Simulation summary

Crystal & Space group & Case & Method & Calculated minimum direct energy gap [eV] & experiment \\
\hline
CsCl-type KBr & - & - & DFT-r2SCAN & 5.054 & KBr (NaCl structure, Fm-3m): band gap 7.49 eV \\
spinel Sn$_{3}$N$_{4}$ & Fd$\bar{3}$m & at a pressure of 6 GPa & PBE0@PBE & 2.556 & Sn3N4 (Fd-3m) at ambient pressure: band gap 1.6 eV (powder, soft X-ray absorption and emission spectroscopy) \\